B1 HfC; TPSS; cell volume per atom: 12.5 Å3/atom
Y2Sc3InN6 in C2/m; PET-OMAD-S+D3(BJ) (machine-learned potential) (remark: without LO-TO splitting); maximum zone-center phonon frequency (no LO-TO splitting): 616 cm-1
NiAs-type MoN, +1.5% [1-100] uniaxial strain; GGA-PBEsol; mean transverse strain ε_trans: -0.369 %
Zn2GaAl3O8 in R-3m; SevenNet-0 (machine-learned potential); minimum optical phonon frequency ω_min at the Γ point (imaginary modes negative): 165.9 cm-1
WSnS3Se in P3m1, -1% biaxial strain in the (0001) plane; PBE+D3(BJ); strain along the (0001) plane normal: 0.653 %
Ag2InGaS4 in I-4; r²SCAN; calculated Eg^dir: 1.167 eV
Ba2ZrTe4 in I4/mmm; WC; enthalpy of formation: -1.36 eV atom⁻¹
anatase (TiO2), biaxially strained by -3% in the (001) plane; GFN1-xTB (tight binding); calculated band-gap energy: 1.82 eV; vs experiment: unstrained TiO2 (anatase, I41/amd): band gap = 3.2 eV (bulk value)
InAlPAs in Pmm2, fixed InGaPAs cell; HSE06+SOC; calculated Eg^dir: 1.872 eV
spinel Co3S4; GGA-PBEsol; enthalpy of formation: -0.57 eV atom⁻¹; vs experiment: formation enthalpy = -359 kJ/mol (cubic, 298 K)
AuAlO3 in C2/c; SevenNet-0 (machine-learned potential) (remark: without LO-TO splitting); maximum zone-center phonon frequency (no LO-TO splitting): 654 cm-1
NiZn in P4/mmm, on the lattice of PdZn; r²SCAN; magnetic moment per atom: 0.00 μ_B/atom
WMoS3Te in P3m1, biaxially strained by +1.5% in the (0001) plane; PBE+D3(BJ); a-axis length: 3.279 Å; unit-cell parameter c: 12.45 Å; mass per unit volume: 7.212 g cm⁻³; ⟨dNN⟩: 2.471 Å; shortest center-to-vertex distance in the Mo coordination polyhedron: 2.408 Å; first-shell Mo bond distance (max.): 2.706 Å
H-phase Ti2AlC, pressurized to 3 GPa; GGA-PBE (remark: without LO-TO splitting); maximum zone-center phonon frequency (no LO-TO splitting): 654 cm-1
KLaZrRuO6 in F-43m; GGA-PBEsol; magnetic moment per atom: 0.20 μ_B/atom
Li8CrO6 in R-3; GGA-PBEsol; mass per unit volume: 2.829 g cm⁻³; ⟨dNN⟩: 1.903 Å; a-axis length: 5.309 Å; unit-cell parameter c: 14.69 Å; mean distance between the chromium site and the 6 closest atoms: 1.961 Å
HfNbC2 in R-3m, fixed TaNbC2 cell; DFT-LDA; DOS near EF (about ±0.2 eV): 0.275 states/eV per atom
PbZnSe2 in Cm; DFT-LDA (remark: doubtful: it includes the strain energy of another functional's geometry); enthalpy of formation: -0.36 eV atom⁻¹
IrCoAl2 in P4/mmm; GGA-PBE; DOS near EF (about ±0.2 eV): 0.289 states/eV per atom; avg. Fermi velocity vF: 4.258 10⁵ m/s; spin polarisation near the Fermi level: 26.36 %; largest atomic spin magnetic moment: 0.300 μB
SnZnSe2 in R3m; HSE06@PBE; calculated band-gap energy: 0.89 eV
BaPb3Al2Bi2O12 in I4mm; r2SCAN+rVV10; cell volume per atom: 13.1 Å3/atom
Ba2AlTaO6 in P4/mmm; LAK; enthalpy of formation: -3.28 eV atom⁻¹
HfSSe in P2/m, +2.25% equibiaxial strain in (100), other strain components zero; HSE; calculated Eg^dir: 1.543 eV
willemite-II Si3N4; MACE-MPA-0 (machine-learned potential); Vickers hardness HV from an empirical formula: 23.07 GPa; polycrystalline longitudinal sound velocity: 11.65 km/s; polycrystalline transverse sound velocity: 6.690 km/s; elastic Debye temperature θD: 1036 K; vs experiment: Si3N4 (cubic spinel (gamma), Fd-3m): transverse speed of sound = 7.84 km/s (ceramic, Brillouin scattering); Si3N4 (phase not stated): Knoop hardness = 1500 kgf/mm², or 14.71 GPa (0.1 kgf load), longitudinal speed of sound = 11 km/s, Debye temperature = 1248 K